First-principles data

crystal, symmetry, case, method, V/N [Å³/atom], measured
O₆Si₂Zr, "C222, orthorhombic", -, MACE-MPA-0 (machine-learned potential), 17.5, -
AsIn₃P₂, "I4̄m2, tetragonal", -, PET-OMAD-S (machine-learned potential), 26.3, -
CdHgSeTe, "I4̄m2, tetragonal", -, Stillinger-Weber (force field), 30.8, -
Ba₃P₄ (barium phosphide), "Fdd2, orthorhombic", -, r2SCAN, 30.3, volume 29.74 Å³/atom (diffraction)
CaZn₃O₄ (calcium zinc oxide), "Amm2, orthorhombic", under biaxial strain of +2% in the (010) plane, rigid-ion Morse (force field), 14.0, -
Hg₄SSeTe₂, "P2/m, monoclinic", -, MACE-MPA-0 (machine-learned potential), 26.4, -
O₄SiZr, "F4̄3m, cubic", -, PBE, 23.7, O4SiZr (I41/amd): volume 10.88 Å³/atom (diffraction)
Cu₁₂Sn₃Sb (copper tin antimonide), "Pmm2, orthorhombic", -, r2SCAN, 14.2, -